DFT results

formula; space group; system; experiment; theory; remark; result
AuCu2SbS4; I-42m; -1% uniaxial strain along [001]; -; DFT (r2SCAN); -; calculated band-gap energy 0.00 eV
RbCdP; P-6m2; -; -; PET-OMAD-S (machine-learned potential); -; frequency of the lowest Γ-point optical mode (negative values denote imaginary frequencies) 68.89 cm⁻¹
In2Al2PAs3; Pmm2; -; -; hybrid DFT (HSE06); -; "unit-cell parameter a 4.130 Å; b-axis lattice constant 8.238 Å; cell parameter along the c axis 5.839 Å; mass density 4.508 g/cm^3; average nearest-neighbour interatomic distance 2.474 Å; average nearest-neighbor distance around As (CN = 4) 2.546 Å"
Ta8CoSi3; P422; -; -; DFT-PBEsol; -; calculated band-gap energy 0.00 eV
WMoPt2; Pmmm; -; -; DFT-PBEsol; -; "isotropic aggregate VS 2.954 km s⁻¹; Debye temperature from elastic constants 397.4 K"
ordered CaIn0.5Ga0.5P; P4mm; pressure: 3 GPa; -; HISS; -; calculated band-gap energy 0.00 eV
AgHg2AlO4; I-42m; -; -; rVV10; -; mean density of states in a window of roughly ±0.2 eV centred on EF 0.288 states/eV per atom
SrPb5Te6; C2/m; pressure: 3 GPa; -; RS-DDH; -; calculated smallest direct gap 1.274 eV
Sn4Si3C; P3m1; -; -; hybrid DFT (HSE06); -; calculated band-gap energy 0.00 eV
linzhiite (iron disilicide); -; -; -; DFT-PBEsol; without LO-TO splitting; maximum zone-center phonon frequency (no LO-TO splitting) 554 cm⁻¹
In2SnO5; Cmcm; -; -; PET-OMAD-S (machine-learned potential); -; cell volume per atom 14.2 Å³/atom
Ba2IrCu; R3m; -0.75% equibiaxial strain in (0001); -; DFT (r2SCAN); -; cell volume per atom 34.9 Å³/atom
ordered MgGe2Te0.5SSe1.5; Cm; -; -; TM; -; effective mass of electrons 0.22 m0
InAsS4; I-4; -; -; DFT (LDA); doubtful: it includes the strain energy of another functional's geometry; enthalpy of formation -0.26 eV per atom
VPtSi; P6_3/mmc; -; -; vdW-DF-cx; doubtful: it includes the strain energy of another functional's geometry; enthalpy of formation -0.54 eV per atom
Nb2TiSnS8; P-1; -; -; rVV10; -; "mean density of states in a window of roughly ±0.4 eV centred on EF 0.428 states/eV per atom; isotropic shear modulus μ (Hill approximation) 24.91 GPa; isotropic Young's modulus in the Voigt–Reuss–Hill (VRH) scheme 61.25 GPa; largest normal-mode wavenumber at the simulation cell's Brillouin-zone center 323.4 cm⁻¹; Poisson's ratio (Voigt–Reuss–Hill average) 0.229"
Hg2Cd4SeTe5; P3m1; -; -; GAM; -; bulk modulus 29 GPa
VFeCoGa; F-43m; +0.8% biaxial strain in the (001) plane; -; PBEsol+SOC; -; "mean density of states in a window of roughly ±0.2 eV centred on EF 0.811 states/eV per atom; max. atomic spin moment ms 0.552 μ_B; largest orbital moment magnitude on any atom 0.010 μ_B"
FeCuZn6; P4/mmm; -; -; DFT-PBEsol; "not the ground state; without LO-TO splitting"; maximum zone-center phonon frequency (no LO-TO splitting) 232 cm⁻¹
Ba2Mn4PbGe3; Amm2; -; -; DFT (r2SCAN); doubtful: it relaxed to a cell whose proportions differ from the given one's by over 8%; cell volume per atom 24.6 Å³/atom
RbCa4P2As; P4/mmm; -; -; MS1; -; cell volume per atom 35.4 Å³/atom
MgZnSn2As4; I-4; +2% biaxial strain in the (100) plane; -; LC-ωPBE; -; "calculated smallest direct gap 5.233 eV; strain energy per atom 5.993 meV per atom; half-trace of the in-plane stress tensor (compression negative) 1.871 GPa"
PbCd4Te2Se3; Cm; -; -; GAM; doubtful: the cell and its end members may not have kept one structure; E_mix (ref. PbCd4Te5 and PbCd4Se5, both Imm2) 5.02 meV per atom
10H-SiC; P3m1; at 8 GPa; SiC (P3m1) at ambient pressure: volume 10.34 Å³/atom (diffraction); PET-MAD-S 1.6 (machine-learned potential); -; cell volume per atom 10.0 Å³/atom